We ran DFT-LDA on B2 RuTa in Pm-3m and found that its cell volume per atom is 15.2 Å3/atom. As measured, it has a volume of 16.19 Å³/atom (diffraction). When Bi4S3Te3 in R3m is calculated with PET-MAD-S 1.6+D3(BJ) (machine-learned potential), the cell volume per atom is 30.1 Å3/atom. We ran GGA-PBEsol on Sn4Ge2Se3Te3 in No. 10 (at p = 4 GPa) and found that its cell volume per atom is 25.4 Å3/atom. We ran DFT-LDA on VBaO3 in No. 221 and found that its cell volume per atom is 11.6 Å3/atom. When Al3B3N5P in P3m1 (at 2 GPa) is calculated with PET-OMat-S+D3(BJ) (machine-learned potential), the cell volume per atom is 9.4 Å3/atom. We ran r2SCAN meta-GGA on SnAs2Te4 in No. 119 and found that its cell volume per atom is 30.0 Å3/atom. When TiSiO4 in No. 187 (uniaxial strain ∥ [11-20]: +0.5%) is calculated with PET-OMat-S (machine-learned potential), the cell volume per atom is 21.0 Å3/atom. When ScBiO3 in No. 156 is calculated with LAK, the cell volume per atom is 13.8 Å3/atom. Measurements on ScBiO3 (C2) find a volume of 13.73 Å³/atom (diffraction). When Ge2C3 in No. 160 is calculated with DFT-LDA, the cell volume per atom is 10.7 Å3/atom. When NiZnSb in F-43m is calculated with PET-OMat-S (machine-learned potential), the cell volume per atom is 17.5 Å3/atom. We ran MACE-MPA-0+D3(BJ) (machine-learned potential) on 3R-MoSSe in No. 160 and found that its cell volume per atom is 18.7 Å3/atom. When Cd2SeS in No. 115 is calculated with SevenNet-0 (machine-learned potential), the cell volume per atom is 28.1 Å3/atom.